- cubic Ni₉Zn₇Sb₈ (Fm3̄m): DFT (PBE) magnetic moment 0.0 μB per atom
- Li3Zn4VO8 (C2/m): DFT (r2SCAN) magnetic moment 0.0 μB per atom
- orthorhombic Ir₂Co₃ (Immm), -0.75% (001) biaxial strain: DFT (PBE) magnetic moment 0.9 μB per atom
- tetragonal BaMnAu₂ (P4/mmm), -1% (110) biaxial strain: DFT (PBEsol) magnetic moment 1.0 μB per atom
- monoclinic CoPt₃Ni₂ (P2/m): DFT (PBEsol) magnetic moment 0.7 μB per atom
- orthorhombic CrMnO₄ (Cmmm), ε_[001] = +2.4%, uniaxial: DFT (LDA) magnetic moment 0.4 μB per atom; vs experiment: unstrained Mn0.5Cr0.5O2 (alloy, orthorhombically distorted rutile, CaCl2 type, Pnnm): saturation moment per atom = 0.107 μB
- rhombohedral titanium(III) oxyfluoride (R3̄m), +0.5% (0001) biaxial strain: DFT (PBEsol) magnetic moment 0.3 μB per atom
- IrCo2 (P3m1), at 1.5 GPa: DFT (PBE) magnetic moment 0.0 μB per atom
- tetragonal Fe₅Co₃Mn₂ (P4/mmm): WC magnetic moment 1.9 μB per atom
- orthorhombic chromium arsenide (Pnma): DFT (PBE) magnetic moment 1.2 μB per atom; vs experiment: CrAs (zincblende, F-43m): saturation moment per atom = 1.5 μB (film, 300 K, epitaxial on GaAs(001), field in plane, SQUID magnetometry)
- orthorhombic FeCoNi₂B₄ (Pmm2), Pmm2 atomic arrangement with 60% mixed pairs: DFT (PBE) magnetic moment 0.2 μB per atom
- FePtNi2 (P3m1): RPBE magnetic moment 1.1 μB per atom
- tetragonal ordered Ni₃Ga₀.₅Al₀.₅ (P4/mmm), -2% (001) biaxial strain: DFT (PBEsol) magnetic moment 0.2 μB per atom
- orthorhombic CaCr₂Nb₂O₉ (Aea2): PBE+U magnetic moment 0.4 μB per atom
- orthorhombic MnGeO₄ (Cmmm), with the lattice vectors of MnSnO₄: DFT (LDA) magnetic moment 0.5 μB per atom
- monoclinic PbFeTaO₅ (C2/c): PBE+U magnetic moment 0.0 μB per atom
- Sc2MnGeTe5 (P3m1): DFT (LDA) magnetic moment 0.5 μB per atom
- rhombohedral ReAg₂Cl₆ (R3̄): MS2 magnetic moment 0.3 μB per atom
- monoclinic TiV₂NbO₈ (C2/m), +0.5% (010) biaxial strain: DFT (PBE) magnetic moment 0.2 μB per atom
- tetragonal Fe₆PtNi (P4/mmm), ε_[110] = -0.75%, uniaxial: SCAN magnetic moment 2.3 μB per atom
- tetragonal Co₉PtNi₂ (P4/mmm): DFT (LDA) magnetic moment 1.3 μB per atom
- Fe3NiSi (P213): DFT (PBEsol) magnetic moment 1.3 μB per atom
- cubic iron disilicide (Fm3̄m): DFT (r2SCAN) (remark: doubtful) magnetic moment 0.4 μB per atom
- monoclinic SrGdFe₄O₇ (P2₁): PBE+U magnetic moment 0.6 μB per atom
- monoclinic FeNiBAs (Pm), 6 GPa: RPBE magnetic moment 0.2 μB per atom
- CsRbMnCl4 (I4mm), spins alternating (101) planes: DFT (PBE) magnetic moment 0.0 μB per atom
- orthorhombic EuAgHg (Pnma): PBE+U magnetic moment 2.4 μB per atom
- MnCo (P4/mmm), -3% biaxial strain in the (110) plane: DFT (PBEsol) magnetic moment 0.4 μB per atom
- Fe3CoNi2 (C2/m), +3% biaxial strain in the (001) plane, other dimensions held: DFT (PBE) magnetic moment 1.8 μB per atom
- tetragonal Hf₂MoTiO₈ (P4̄m2): DFT (PBEsol) magnetic moment 0.2 μB per atom
- tetragonal KTi₂TaO₆ (P4mm), 5 GPa: AM05 (remark: not the ground state) magnetic moment 0.1 μB per atom
- orthorhombic Mn₂NiSn (Ama2): DFT (PBEsol) magnetic moment 1.2 μB per atom; vs experiment: Mn2NiSn (alloy, Fm-3m): saturation moment per atom = 0.7 μB (3 K, SQUID M(H) extrapolated from 7 T to zero field)